DFT results

AgCrP2Se6 (space group C2, No. 5), nanosheet, 1-layer slab by DFT (PBE) → magnetic moment per atom 0.3 μB per atom
bcc Fe (space group Im-3m, No. 229), (001) slab, 9.8 Å thick by DFT (PBEsol) → magnetic moment per atom 2.4 μB per atom
FePS3 (space group C2/m, No. 12) by rev-vdW-DF2 → magnetic moment per atom 0.7 μB per atom
face-centered cubic Co, (111) slab, 4.1 Å thick by PW91 → magnetic moment per atom 1.7 μB per atom
RuFeCl6 (space group R3, No. 146), nanosheet, 2-layer by DFT-LDA (remark: doubtful) → magnetic moment per atom 0.6 μB per atom
half-Heusler MnPtSb, (110) slab, 8.8 Å thick by r2SCAN meta-GGA → magnetic moment per atom 1.4 μB per atom
CoO, film with its surfaces parallel to the (001) planes, film thickness ~12 Å by rVV10+U (remark: not the ground state) → magnetic moment per atom 1.5 μB per atom
fcc Ni, (111) slab, 6.1 Å thick by DFT (PBE) → magnetic moment per atom 0.7 μB per atom
RhCo (space group R-3m), (10-10) surface, 4.6 Å film by DFT (PBE) → magnetic moment per atom 1.4 μB per atom
CoPd (space group Pmmm, No. 47), (110) slab, 8.5 Å thick by optB88-vdW → magnetic moment per atom 1.1 μB per atom
NiFe, film with its surfaces parallel to the (001) planes, approx. thickness: 8 Å, orientation: {311} (parent cubic basis) by DFT (PBEsol) → magnetic moment per atom 1.7 μB per atom
Mn3As2 (space group C2/m, No. 12) by DFT (PBEsol) → magnetic moment per atom 1.1 μB per atom [expt.: net moment = 0.198 μB/atom (in a field of 10 kOe, at a low temperature, by magnetometry, on a powder)]